Calculated properties

Rh3Ga2Al (P4/mmm), on the lattice of Co3Ga2Al by DFT-PBEsol → mean density of states in a window of roughly ±0.2 eV centred on EF 0.273 states/eV per atom
ordered Hf0.5Ti0.5WO4 (Cmmm, #65) by DFT (r2SCAN) → Debye temperature ΘD from the average sound velocity 535.1 K
ordered HgSe0.4Te0.6 (R3m, #160) by DFT (LDA) → V/N 31.6 A^3/atom
reidite-type hafnium orthosilicate, +2.4% biaxial strain parallel to (110) by hybrid DFT (HSE06) → calculated Eg (direct) 6.734 eV
cadmium magnesium selenide Cd2Mg5Se7 (R3m, #160) by MACE-MPA-0+D3(BJ) (machine-learned potential) → heat of formation -1.05 eV/atom
SnMgAg2S3Se (Cm, #8) by PET-OMAD-S+D3(BJ) (machine-learned potential) → Hill shear modulus 14.31 GPa, VRH-averaged elastic modulus E 39.84 GPa, ν (Hill average) 0.392, isotropic aggregate VP 4.101 km s⁻¹, polycrystalline transverse sound velocity 1.731 km s⁻¹, Debye temperature ΘD from the average sound velocity 204.3 K
V6IrNi intermetallic (Pm-3, #200) by rev-vdW-DF2 → V/N 13.0 A^3/atom
indium copper selenide InCuSe2 (R-3m, #166), in the unit cell of YCuSe2 by hybrid DFT (HSE06) (remark: without LO-TO splitting) → top zone-centre optical mode 266 1/cm [lab value: unstrained InCuSe2 (I-42d): highest zone-centre phonon 212 cm⁻¹ (unpolarised far-infrared reflectivity)]
monoclinic lutetium oxide fluoride by WC (remark: doubtful: it includes the strain energy of another functional's geometry) → heat of formation -3.97 eV/atom
strontium tin oxide Sr3SnO4 (Amm2, #38) by r2SCAN+rVV10 → electron effective mass 1.24 mₑ
sodium silver scandium chloride NaAg2ScCl6 (R-3, #148), +1% uniaxial strain parallel to [1-100] by DFT (r2SCAN) → avg. transverse strain εT -0.353 %
indium gallium phosphide In2GaP3 (P3m1, #156), -2.25% biaxial strain parallel to (0001) by QSGW → calculated Eg (direct) 1.805 eV
chalcostibite copper antimony disulphide by GLLB-SC → calculated Eg (direct) 1.960 eV [lab value: smallest direct gap 1.45 eV (powder, diffuse reflectance)]
ordered Al1.5Ga0.5O3 (Pc, #7), -2% uniaxial strain parallel to [010] by AM05 → calculated Eg (direct) 4.587 eV [lab value: Al1.5Ga0.5O3 (alloy, R-3c): band gap 7.88 eV (film, XPS energy-loss onset)]
ordered Ta2Ge0.5Si0.5 (I422, #97), in the unit cell of Hf4GeSi by DFT-PBEsol → calculated energy band gap 0.00 eV
CaCuAl intermetallic (P4/nmm, #129), in the unit cell of CaPtAl by DFT-PBEsol → calculated energy band gap 0.00 eV